formula	symmetry	system	theory	remark	result	expt.
K2CuAuI4	Fmm2	-	r²SCAN+rVV10	-	volume 36.9 Å³ per atom	-
Na3AsS4	I-43m	-	DFT (r2SCAN)	-	electronic permittivity by r2SCAN 4.22	-
ZnHfF6	C2/m	-	DFT (r2SCAN)	-	static dielectric constant 6.6	-
Sc2(CN2)3	C2/m	-	r²SCAN+rVV10	-	static dielectric constant 10.9	-
SiOSe	P2_1/c	-	r²SCAN+rVV10	-	density 3.25 g/cm³; energy above competing phases 87 meV/atom; cohesive energy 5.15 eV/atom	-
BiNbSe2	P-6m2	-	r²SCAN+rVV10	-	density 7.93 g/cm³; energy above competing phases 4 meV/atom; cohesive energy 4.43 eV/atom; states at Fermi level 0.25 per eV per atom	-
NaCuTe	P2_1/m	-	r²SCAN+rVV10	-	theoretical least direct gap 1.23 eV	-
Hf2TiN2Cl2	R3m	-	r²SCAN+rVV10	-	density 8.18 g/cm³; cohesive energy 6.20 eV/atom; states at Fermi level 0.378 per eV per atom	-
Ni2PtIn5	R-3m	-	DFT (r2SCAN)	-	formation energy -0.34 eV per atom	-
CrO2F2	P-42_1m	-	r²SCAN+rVV10	-	volume 13.9 Å³ per atom	CrO2F2 (P21/c): volume = 12.49 Å³/atom (153 K, diffraction)
BaO	P6_3/mmc	-	r²SCAN, averaged at 300 K	-	mean hole mass 1.46 mₑ	-
Ba4Cu7Si3P13	R3c	-	DFT (r2SCAN)	-	formation energy -0.56 eV per atom	-
Zn6SnO8	Fm-3m	-	evGW0 from r²SCAN	-	least direct gap by evGW0 3.56 eV	-
SrTl7	Fm-3m	wavelength: 532, thickness: 10	PBEsol, from the optical spectrum	-	plasma energy of the free electrons 6.34 eV	-
Na3Sm2(BO3)3	Amm2	-	DFT (r2SCAN)	-	electronic permittivity 3.00; lowest optical vibration at Γ 45 cm⁻¹; highest vibration at Γ, with the longitudinal shift 1402 cm⁻¹; mean frequency of the polar vibrations 141 cm⁻¹	-
Sr2CdSbP	Cmc2_1	-	r²SCAN+rVV10	-	lowest optical vibration at Γ 50 cm⁻¹; highest vibration at Γ, with the longitudinal shift 274 cm⁻¹	-
CsInF4	P4/mmm	-	DD-r²SCANH with spin-orbit coupling	-	theoretical band gap 9.75 eV	-
YIrP	Pnma	-	DFT (r2SCAN)	-	theoretical band gap 0.00 eV	-
rutile SnO2	P4_2/mnm	-	evGW0	-	theoretical band gap 3.26 eV	band gap = 3.6 eV (bulk)
Ce2SbON	Cmme	temperature: 300	DFT (r2SCAN)	-	share of the heat-carrying phonons' scattering that is by four-phonon collisions at 300 K by the Boltzmann equation in r2SCAN 10 %; free path beyond which half of the heat is carried at 300 K by the Boltzmann equation in r2SCAN 27.5 nm	-
Li2BeSiTe4	I-4	-	DFT (r2SCAN)	-	magnetic moment 0.00 μB per atom	-
Rb2HgCl4	P4/mmm	-	r²SCAN+rVV10 with independent particles and HSE06's gap, where absorption reaches 1 per μm	by direct transitions alone, 1.32 eV above the indirect gap	photon energy at which absorption reaches 1 per μm 4.27 eV	-
KTaO3	Pm-3m	-	DFT (r2SCAN)	-	electronic permittivity 4.90; lowest optical vibration at Γ 23 cm⁻¹; highest vibration at Γ, with the longitudinal shift 798 cm⁻¹; mean frequency of the polar vibrations 23 cm⁻¹	electronic permittivity = 4.3 (single crystal, infrared reflectivity)
Sc3Be2Si2As	R-3m	-	anisotropic Eliashberg theory in PBEsol	-	superconducting temperature by anisotropic Eliashberg theory 0.0 K	-